{"compound": "ordered W₀.₅Mo₀.₅S₂", "system": "freestanding sheet", "method": "PBEsol", "remark": "without LO-TO splitting", "ω_max(Γ) [cm-1]": 461}
{"compound": "Fe3CoNi8", "space_group": "Pmmm", "method": "EAM (force field)", "remark": "without LO-TO splitting", "ω_max(Γ) [cm-1]": 311}
{"compound": "KBaFe₄As₄", "space_group": "C2/m", "method": "MACE-MPA-0 (machine-learned potential)", "remark": "without LO-TO splitting", "ω_max(Γ) [cm-1]": 277}
{"compound": "AlSb", "space_group": "R-3m", "system": "at 8 GPa", "method": "PBEsol", "remark": "without LO-TO splitting", "ω_max(Γ) [cm-1]": 245, "expt.": "AlSb (F-43m) at ambient pressure: highest zone-centre phonon 319 cm⁻¹ (infrared reststrahlen reflectivity)"}
{"compound": "CdTiSi₂O₇", "space_group": "C2", "method": "MACE-MPA-0 (machine-learned potential)", "remark": "without LO-TO splitting", "ω_max(Γ) [cm-1]": 977}
{"compound": "In4Ga3As7", "space_group": "R3m", "method": "PBEsol", "remark": "without LO-TO splitting", "ω_max(Γ) [cm-1]": 258}
{"compound": "Te-I", "system": "+1% equibiaxial strain in (0001)", "method": "LDA", "remark": "without LO-TO splitting", "ω_max(Γ) [cm-1]": 126, "expt.": "unstrained Te (P3221): highest zone-centre phonon 141 cm⁻¹ (Raman at room temperature)"}
{"compound": "ordered Al₀.₅Ga₁.₅O₃", "space_group": "R3", "system": "-1.5% equibiaxial strain in (0001)", "method": "PBE", "remark": "without LO-TO splitting", "ω_max(Γ) [cm-1]": 684}
{"compound": "Hf3Si3As8", "space_group": "C2", "method": "PET-OMat-S+D3(BJ) (machine-learned potential)", "remark": "without LO-TO splitting", "ω_max(Γ) [cm-1]": 354}
{"compound": "InAlPAs", "space_group": "R3m", "system": "fixed InGaPAs cell", "method": "GFN1-xTB (tight binding)", "remark": "without LO-TO splitting", "ω_max(Γ) [cm-1]": 355}
{"compound": "ZnCdSb2O7", "space_group": "Imma", "method": "MACE-MPA-0 (machine-learned potential)", "remark": "without LO-TO splitting", "ω_max(Γ) [cm-1]": 825}
{"compound": "B₃N₂P", "space_group": "Amm2", "method": "MACE-MPA-0+D3(BJ) (machine-learned potential)", "remark": "without LO-TO splitting", "ω_max(Γ) [cm-1]": 1555}
{"compound": "WS₂", "system": "freestanding sheet, fixed WSe₂ cell", "method": "PBE", "remark": "without LO-TO splitting", "ω_max(Γ) [cm-1]": 404}
{"compound": "W₃AlC₂", "space_group": "P6₃/mmc", "method": "PET-OMat-S (machine-learned potential)", "remark": "without LO-TO splitting", "ω_max(Γ) [cm-1]": 643}
{"compound": "tetragonal PbTiO₃", "system": "-1.2% equibiaxial strain in (100)", "method": "PBE", "remark": "without LO-TO splitting", "ω_max(Γ) [cm-1]": 743, "expt.": "unstrained PbTiO3 (tetragonal perovskite, P4mm): highest zone-centre phonon 626.8 cm⁻¹ (ceramic, 300 K, unpolarised Raman)"}
{"compound": "In₆PAs₅", "space_group": "Pm", "method": "GFN1-xTB (tight binding)", "remark": "without LO-TO splitting", "ω_max(Γ) [cm-1]": 328}